With HSE06, we obtain for Ge<sub>2</sub>Sc<sub>2</sub>Te<sub>5</sub> [P-3m1] a calculated direct gap E<sub>g</sub>,dir of 1.066 eV.

With HSE06, we obtain for rock-salt PbSe [Fm-3m] a calculated direct gap E<sub>g</sub>,dir of 0.715 eV. Experimentally, it has a smallest direct gap of 0.29 eV (rocksalt, 300 K).

Calculations on HfO<sub>8</sub>Ti<sub>3</sub> [C222] (ε_[100] = +1.5%, uniaxial) with SCAN yield a calculated direct gap E<sub>g</sub>,dir of 2.619 eV.

With HSE06, we obtain for pyrochlore lutetium hafnate a calculated direct gap E<sub>g</sub>,dir of 4.302 eV.

Calculations on CrMoO<sub>6</sub> [Pm] (in the WMoO<sub>6</sub> lattice) with LDA+U (remark: doubtful) yield a calculated direct gap E<sub>g</sub>,dir of 1.364 eV.

Calculations on CLi<sub>4</sub>O<sub>6</sub>Ti [C2] (ε<sub>biax</sub> = -3% in the (001) plane, all other strains zero) with PBEsol yield a calculated direct gap E<sub>g</sub>,dir of 4.350 eV.

With HSE06@PBE, we obtain for Ru2GeSi [P21] (+1% biaxial strain in the (001) plane) (remark: doubtful: the step to a band edge, which was taken from another method's bands, may not hold here) a calculated direct gap E<sub>g</sub>,dir of 0.298 eV. Experimentally, unstrained RuSi0.5Ge0.5 (alloy, P213) has a band gap of 0.2 eV (electrical transport).

With PBEsol, we obtain for calcium bromide (CaBr<sub>2</sub>) [Pnnm] (in the CaCl<sub>2</sub> lattice) a calculated direct gap E<sub>g</sub>,dir of 4.186 eV.